Calculated properties

Crystal & Symmetry & Case & experiment & Theory & Remark & Result \\
\hline
orthorhombic Ti3Ta & Imm2 & - & - & PET-OMAD-S (machine-learned potential) & doubtful: it relaxed to a cell whose proportions differ from the given one's by over 8% & formation energy 0.1 eV/atom \\
triclinic In7P2As4Sb & P1 & neutral arsenic-on-phosphorus antisite defect (As(P)) (site 2 of 2), 42-site supercell, all Δμ = 0 relative to the elemental phases & - & DFT (LDA) & - & formation energy -0.1 eV \\
petedunnite (CaZnSi2O6) & C2/c & germanium substitutional on silicon (Ge(Si)), substitution level 1/8 & - & RS-DDH & - & theoretical widest gap near the Fermi level 7.317 eV; theoretical gap between filled and empty levels 7.317 eV \\
Hf2TaNbC4 & I4/mmm & Si substituting for C (next to 4 Hf, 1 Nb and 1 Ta), 1 in 16 & - & DFT-r2SCAN & - & density of states within about 0.4 eV of the Fermi level 0.277 states/eV per atom \\
tetragonal cadmium(II) telluride & P42/mnm & (101) slab, slab thickness = 11.9 Å & bulk CdTe (sphalerite, F-43m): band gap 1.5 eV (at Γ) & DFT-HSE06 & - & theoretical smallest direct gap 2.234 eV \\
ilmenite-type sodium manganese trichloride & - & (0001) slab, slab thickness = 12.3 Å & - & DFT-PBEsol & - & surface energy 0.1 J/m2 \\
GeSiC3 & Imm2 & Ga substituting for C (next to 3 C), 1 in 30 & - & GFN1-xTB (tight binding) & - & density of states within about 0.4 eV of the Fermi level 0.090 states/eV per atom \\
hexagonal Li2IrSi3 & P63/mmc & (10-10) slab, slab thickness = 12.9 Å & - & vdW-DF2 & - & density of states within about 0.2 eV of the Fermi level 0.253 states/eV per atom \\
hexagonal Ca3Sn & P63/m & (0001) slab, slab thickness = 11.0 Å & - & DFT-r2SCAN & - & mean distance to the nearest neighbour 3.229 Å; distance between the film's outermost nuclei 8.534 Å; shortest distance between two atoms 3.201 Å \\
monoclinic Pd8CuIn2 & C2/m & (100) slab, slab thickness = 6.7 Å & - & DFT-HSE06 & - & work function 4.4 eV \\
tetragonal elemental rubidium & I4/mmm & (001) slab, slab thickness = 10.7 Å & - & MS1 & doubtful & density of states within about 0.2 eV of the Fermi level 1.137 states/eV per atom \\
cubic strontium chromium rhenium oxide & Fm-3m & - & - & DFT-PBEsol & doubtful & density of states within about 0.4 eV of the Fermi level 0.254 states/eV per atom; spin polarisation near the Fermi level -62.85 %; largest spin moment on one atom 2.193 μB \\
Fe2ZnAl & I-4m2 & Ag substituting for Zn, 1 in 9 & - & r2SCAN+rVV10 & - & density of states within about 0.4 eV of the Fermi level 0.520 states/eV per atom; spin polarisation near the Fermi level -44.43 %; net spin moment of the cell 45.1 μB; largest spin moment on one atom 2.707 μB \\
orthorhombic perovskite potassium niobium oxide & - & calcium substitutional on potassium (Ca(K)), substitution level 1/6 & - & r2SCAN-L & - & theoretical widest gap near the Fermi level 1.895 eV; theoretical gap between filled and empty levels 0.000 eV \\
CeSiO4 & I41/amd & - & formation enthalpy -1972 kJ/mol (powder, 298 K, oxide melt solution calorimetry) & DFT-r2SCAN & - & formation energy -3.4 eV/atom \\
monoclinic BaSrCaPbSe4 & P2/m & - & - & DFT-r2SCAN & - & bulk modulus 46 GPa \\
tetragonal Y2Ni4GeSb3 & P-4m2 & arsenic substitutional on antimony (As(Sb)) (4-fold site), substitution level 1/12 & - & DFT-r2SCAN & - & density of states within about 0.4 eV of the Fermi level 0.457 states/eV per atom \\
MoIr4Cu3Al4 & C2 & - & - & DFT-PBEsol & - & density of states within about 0.4 eV of the Fermi level 0.493 states/eV per atom; shear modulus (Hill average) 82.06 GPa; Young's modulus (Hill average) 218.0 GPa; Poisson's ratio (Hill average) 0.329; longitudinal speed of sound in a polycrystal 5.212 km/s; transverse speed of sound in a polycrystal 2.634 km/s \\
orthorhombic CsVSe3 & C2221 & (110) slab, slab thickness = 6.5 Å & - & DFT-r2SCAN & - & work function 3.9 eV \\
MgHgZnS3 & Imm2 & (010) surface, 6.0 Å film & - & SG4 & - & theoretical band gap 1.7 eV \\
rhombohedral YIn3Ir4O14 & R-3m & - & - & DFT-HSE06 & doubtful & formation energy -1.4 eV/atom \\
cubic NiCuAl2 & Fm-3m & (110) slab, slab thickness = 4.1 Å & - & DFT-HSE06 & doubtful: it includes the strain energy of another functional's geometry & surface energy 1.4 J/m2 \\
monoclinic MgZn2Te3 & Cc & - & - & MS0 & - & theoretical widest gap near the Fermi level 1.978 eV; theoretical gap between filled and empty levels 1.978 eV \\
monoclinic Fe5MnCoNi5 & Cm & - & - & BEEF-vdW & - & density of states within about 0.4 eV of the Fermi level 1.029 states/eV per atom; spin polarisation near the Fermi level -30.82 %; largest spin moment on one atom 2.901 μB \\